DFT results

[optB86b-vdW] cubic K2ReBr6 in Fm-3m, -2% biaxial strain in the (111) plane (remark: not the ground state): largest spin moment on one atom = 2.342 μB
[rev-vdW-DF2] Cd3Sn5Se8 in Fmm2: density = 5.946 g/cm³, mean distance to the nearest neighbour = 2.778 Å, lattice constant a = 14.81 Å, lattice constant b = 14.88 Å, lattice constant c = 7.923 Å, mean distance from the Se site to its 4 nearest neighbours = 2.857 Å
[GGA-PBEsol] orthorhombic manganese silicon nitride in Pna2_1, -1% biaxial strain in the (010) plane: volume = 10.3 Å³ per atom [experiment: unstrained MnSiN2 (Pna21): volume = 10.89 Å³/atom (diffraction)]
[PET-OMat-S (machine-learned potential)] K2SnWO6 in P4/mmm (remark: without LO-TO splitting): highest zone-center phonon frequency = 782 cm⁻¹
[GGA-PBE] tetragonal Na6O2BrI in P4/mmm: mean electron effective mass = 0.29 electron masses
[PBEsol+D3(BJ)] tetragonal MgKAs in P4/nmm: lowest optical phonon at the zone centre (negative if imaginary) = 106.6 cm⁻¹
[SCAN] orthorhombic Sn4SSe2Te in Pmmm, +6.75% shear strain between [001] and [010]: calculated band gap = 0.00 eV
[HSE] trigonal In4Te2SeS in P3m1 (remark: doubtful: the step to a band edge, which was taken from another method's bands, may not hold here): calculated smallest direct gap = 0.590 eV
[GGA-PBE] orthorhombic Ti2ZrHfSe8 in Cmm2: volume = 24.9 Å³ per atom
[GFN1-xTB (tight binding)] monoclinic ordered Zr0.125Ti0.875N in P2/m, +2.4% uniaxial strain along [001]: energy relative to the unstrained cell = 5.227 meV/atom, uniaxial stress, positive in tension = 6.723 GPa
[GGA-PBEsol] orthorhombic TiTaSi2 in Pmc2_1 (remark: doubtful): density of states at the Fermi level = 0.457 states/eV per atom
[GGA-PBE] rhombohedral GeSb2Se4 in R-3m, +1.5% biaxial strain in the (0001) plane, other dimensions held (remark: doubtful): density of states within about 0.2 eV of the Fermi level = 0.341 states/eV per atom
[PET-OMat-S (machine-learned potential)] InAl2N3 in Cmc21, +2% biaxial strain in the (001) plane: energy relative to the unstrained cell = 10.83 meV/atom, mean in-plane stress, positive in tension = 6.835 GPa
[MACE-MPA-0+D3(BJ) (machine-learned potential)] CdHgS2 in R3m: volume = 25.7 Å³ per atom
[PBE0] orthorhombic La3Si2N3O4 in Immm: calculated smallest direct gap = 3.333 eV
[GGA-PBE] tetragonal ZnCd2MgTe4 in I-4, +0.5% biaxial strain in the (001) plane: mean electron effective mass = 0.09 electron masses